K2Ba5Mg3H18 (R-3m) | an estimate of Ce³⁺'s light (r2SCAN+U ΔSCF and a learned potential's force constants, scaled to measurement) | estimated Ce³⁺ 5d–4f photoluminescence (PL) energy 1.84 eV
CaGdLuO4 (Imma) | an estimate of Ce³⁺'s light (PBEsol ΔSCF and a learned potential's force constants, scaled to measurement) | estimated Ce³⁺ 5d–4f photoluminescence (PL) energy 2.41 eV
Li3SrCaPN4 (P21) | an estimate of Ce³⁺'s light (PBEsol ΔSCF and a learned potential's force constants, scaled to measurement) | estimated Ce³⁺ 5d–4f photoluminescence (PL) energy 1.35 eV
GdInBr6 (C2) | an estimate of Ce³⁺'s light (r2SCAN+U ΔSCF and a learned potential's force constants, scaled to measurement) | estimated Ce³⁺ 5d–4f photoluminescence (PL) energy 2.66 eV
monoclinic NaYBr4 (P2/c, no. 13) | an estimate of Ce³⁺'s light (r2SCAN+U ΔSCF and a learned potential's force constants, scaled to measurement) | estimated Ce³⁺ 5d–4f photoluminescence (PL) energy 3.40 eV
monoclinic Sr2Ca3Si2N6 (C2/c, no. 15) | an estimate of Ce³⁺'s light (r2SCAN+U ΔSCF and a learned potential's force constants, scaled to measurement) | estimated Ce³⁺ 5d–4f photoluminescence (PL) energy 1.13 eV
cubic Rb2LiGdH6 (Fm-3m, no. 225) | an estimate of Ce³⁺'s light (PBEsol ΔSCF and a learned potential's force constants, scaled to measurement) | estimated Ce³⁺ 5d–4f photoluminescence (PL) energy 2.12 eV
monoclinic CaY(BO3)(CO3) (P2/c, no. 13) | an estimate of Ce³⁺'s light (PBEsol ΔSCF and a learned potential's force constants, scaled to measurement) | estimated Ce³⁺ 5d–4f photoluminescence (PL) energy 3.40 eV
Ca3Sc2Si3O12 garnet | an estimate of Ce³⁺'s light (r2SCAN+U ΔSCF and a learned potential's force constants, scaled to measurement) | estimated Ce³⁺ 5d–4f photoluminescence (PL) energy 2.37 eV
triclinic LaMgBePN4 (P1, no. 1) | an estimate of Ce³⁺'s light (r2SCAN+U ΔSCF and a learned potential's force constants, scaled to measurement) | estimated Ce³⁺ 5d–4f photoluminescence (PL) energy 1.84 eV
tetragonal BaMg2Ga2N4 (P4/m, no. 83) | an estimate of Ce³⁺'s light (PBEsol ΔSCF and a learned potential's force constants, scaled to measurement) | estimated Ce³⁺ 5d–4f photoluminescence (PL) energy 2.36 eV
monoclinic LiSrGaN2 (C2/m, no. 12) | an estimate of Ce³⁺'s light (r2SCAN+U ΔSCF and a learned potential's force constants, scaled to measurement) | estimated Ce³⁺ 5d–4f photoluminescence (PL) energy 2.10 eV